an optimally tuned hybrid with spin-orbit coupling predicts that BaTe2O6 [Cmcm] has a calculated band gap Eg of 4.06 eV.
HSE gives KLaSiS4 [P21] a calculated band gap Eg of 3.74 eV.
DD-r2SCANH with spin-orbit coupling predicts that NbAlO4 [I41md] has a calculated band gap Eg of 4.42 eV.
r²SCAN gives Ti4MoN4 [I4/m] a calculated band gap Eg of 0.00 eV.
HSE predicts that Sr2MgB2O6 [C2/m] has a calculated band gap Eg of 6.53 eV. Experiment gives Sr2MgB2O6 (C2/m) an optical gap of 7.21 eV (single crystal, UV cut-off edge in transmission).
HSE predicts that Ge3TcS8F48 [C2/m] has a calculated band gap Eg of 4.30 eV.
GW (G₀W₀@r2SCAN) gives karrooite (Ti2MgO5) a calculated band gap Eg of 4.94 eV. In experiments on it, the band gap is 3.4 eV (pseudobrookite).
HSE predicts that Tl2Se3O9 [P21/c] has a calculated band gap Eg of 3.67 eV.